DFT results

With MS2, we obtain for cubic SiP2O7 (Pa-3, No. 205) (remark: without LO-TO splitting) an ω_max(Γ) of 1354 cm-1. In the lab, it shows a highest zone-centre phonon of 1234 cm⁻¹ (cubic, polycrystal, Ag mode, Raman spectroscopy). Calculations on Ca2ZnSi2O7 (P-421m) with HSE06+D3 yield a ΔH_f of -2.93 eV atom⁻¹. With SCAN, we obtain for NaI (Fm-3m) (remark: without LO-TO splitting) an ω_max(Γ) of 119 cm-1. As measured, NaI (Fm-3m) has a highest zone-centre phonon of 115 cm⁻¹ (film, far-infrared transmission). Calculations on Pb2Nb2O3(SeO3)4 (C2/c, No. 15) with r²SCAN+rVV10 yield a cell volume per atom of 15.3 A^3/atom. Experimentally, Pb2Nb2O3(SeO3)4 (C2/c) has a volume of 15.45 Å³/atom (293 K, diffraction). With RPBE, we obtain for Li2GeO3 (Cmc21, No. 36) a ΔH_f of -1.85 eV atom⁻¹. Calculations on triclinic CuWO4 (P-1, No. 2) with vdW-DF3-opt2 yield an incompressibility of 111 GPa. Experimentally, CuWO4 (P-1) has a bulk modulus of 139 GPa (triclinic cuproscheelite, high-pressure powder x-ray diffraction). Calculations on monoclinic Cu2SnS3 with AM05 yield a unit-cell parameter a of 6.604 angstrom, a b lattice parameter of 11.439 angstrom, a cell length c of 6.632 angstrom and a β angle of 109.65 °. When it is measured, a = 6.653, b = 11.537, c = 6.665 Å (single crystal, single-crystal X-ray diffraction, on the paper's own axes). With HSE06+D3, we obtain for NZP-type RbTi2(PO4)3 a unit-cell parameter a of 8.267 angstrom and a cell length c of 23.510 angstrom. Experimentally, RbTi2(PO4)3 (R-3c) has a = 8.29, c = 23.53 Å (295 K, diffraction). With GGA-PBE, we obtain for InI (Cmcm, No. 63) a static relative permittivity of 41.8. Measurements on it find a static permittivity of 26 (orthorhombic, 298 K). Calculations on Fe2TiO4 (Imma) with BEEF-vdW yield a spin moment at the Fe site of 3.34 μ_B. As measured, Fe2TiO4 (phase not stated) has an ordered moment of 4.2 μB (for Fe, 4.2 K). With GGA-PBE, we obtain for xenotime YPO4 (remark: without LO-TO splitting) an ω_max(Γ) of 1010 cm-1. Experimentally, it has a highest zone-centre phonon of 1056 cm⁻¹ (295 K, micro-Raman). Calculations on tetragonal NaBH4 (P42/nmc, No. 137) with r²SCANh yield a ΔH_f of -0.39 eV atom⁻¹. Experiment gives NaBH4 (Fm-3m) a formation enthalpy of -0.3258 eV/atom (298 K).